Simulation summary

Task: estimate the PBEsol result for Pb3SiO (Pm-3m).
Answer: volume 24 Å³ per atom

Q: What does HSE06 give for RbICl2 (P63/mmc)?
A: The volume is 48 Å³ per atom.

Q: What does SevenNet-l3i5 (machine-learned potential) give for As2NNi2Sr2 (C2/m, No. 12) (-1% axial strain in the [001] direction)?
A: The volume is 20 Å³ per atom.

Task: estimate the SevenNet-l3i5 (machine-learned potential) result for Sc2S3 (Fddd).
Answer: volume 22 Å³ per atom

Task: estimate the PET-OMat-S+D3(BJ) (machine-learned potential) result for pyrite-type O2Zn.
Answer: volume 10 Å³ per atom

Q: What does r2SCAN+D3(BJ) give for O11Sc2Si4 (P-1, No. 2) (+1.6% axial strain in the [100] direction)?
A: The volume is 14 Å³ per atom.

Task: estimate the PBEsol result for NiSbO2 (C2221) (spins ferromagnetic).
Answer: volume 13 Å³ per atom

Q: What does HSE06 give for Ag2AlCa3 (P4/mmm, No. 123)?
A: The volume is 26 Å³ per atom.

Task: estimate the r2SCAN+D3(BJ)-ATM result for AsNa3S4 (I-43m, No. 217).
Answer: volume 21 Å³ per atom

Q: What does rVV10 give for CClN (I4mm, No. 107)?
A: The volume is 22 Å³ per atom.
Measurements on CClN (Pmmn) find a volume of 21.63 Å³/atom (diffraction).

Q: What does SevenNet-l3i5 (machine-learned potential) give for Au2GaMg (P6_3/mmc, No. 194)?
A: The volume is 19 Å³ per atom.
Experiment gives it a volume of 17.91 Å³/atom (297 K, diffraction).

Q: What does vdW-DF2 give for In4Pd3 (R-3m, No. 166)?
A: The volume is 25 Å³ per atom.